We ran B1WC on Zn₂MgS₃ (space group No. 119) (at 1 GPa) and found that its calculated smallest direct gap is 3.542 eV.

We ran GGA-PBEsol on BaF₂ (space group No. 189) and found that its calculated smallest direct gap is 6.355 eV. Experiment gives BaF2 (Fm-3m) a smallest direct gap of 11.0 eV (far-UV reflectance).

When Al₃GaBAs₅ (space group No. 160) (-0.75% biaxial strain in the (0001) plane) is calculated with RS-DDH, the calculated smallest direct gap is 0.819 eV.

We ran DSH on ScAsO₄ (space group No. 65) and found that its calculated smallest direct gap is 3.957 eV.